## CmCl3 (10-10) (P6_3/m), 6.4 Å film
HSE06 results
CBM depth below vacuum: 3.04 eV

## MnS4Ti2 (C2/m)
PET-OMat-S (machine-learned potential) results
bulk modulus: 63 GPa

## N3Nb2Ta (P-3m1), neutral V_N defect (site 2 of 4), 48-atom cell, from the pure elements
PBEsol results
E_f: 3.10 eV

## rock-salt hafnium carbide, F_C defect, 12.5% F
GAM results
near-Fermi-level density of states (DOS, window half-width ≈ 0.4 eV): 0.242 states/eV per atom

## güggenite (Cu2MgO3), F_O defect (5-fold site), 8.33% F
TASK results
near-Fermi-level density of states (DOS, window half-width ≈ 0.4 eV): 0.380 states/eV per atom

## YScB4 (P6/mmm)
rev-vdW-DF2 results
near-Fermi-level density of states (DOS, window half-width ≈ 0.4 eV): 0.320 states/eV per atom

## AlTi2 (010) (Pnma), 9.0 Å film
PBEsol results
near-Fermi-level density of states (DOS, window half-width ≈ 0.2 eV): 1.256 states/eV per atom

## As5GeSc8 (I-4), neutral V_As defect (site 2 of 2), 28-atom cell, from the pure elements
PET-OMat-S (machine-learned potential) results
E_f: 3.51 eV

## AgPt5 (110) (P4/mmm), 7.8 Å film
r2SCAN results
remark: doubtful
near-Fermi-level density of states (DOS, window half-width ≈ 0.2 eV): 1.345 states/eV per atom

## Co3MoNi4 (100) (I4/mmm), 5.2 Å film
r2SCAN results
near-Fermi-level density of states (DOS, window half-width ≈ 0.2 eV): 0.929 states/eV per atom
spin polarisation in the vicinity of the Fermi level: -28.62 %
maximum site-projected spin moment: 2.158 Bohr magnetons

## zircon (ZrSiO4), B_Si defect, 1 in 8
HSE06 results
computed largest gap near EF: 4.997 eV
computed HOMO-LUMO gap: 1.133 eV
total spin moment per cell: 1 Bohr magnetons
maximum site-projected spin moment: 0.199 Bohr magnetons
experiment: undoped ZrSiO4 (I41/amd): band gap 7.1 eV (estimate from synchrotron-excited luminescence spectra)

## Li2Mg2BiAs (P-4m2)
r2SCAN results
ΘD (elastic): 317.4 K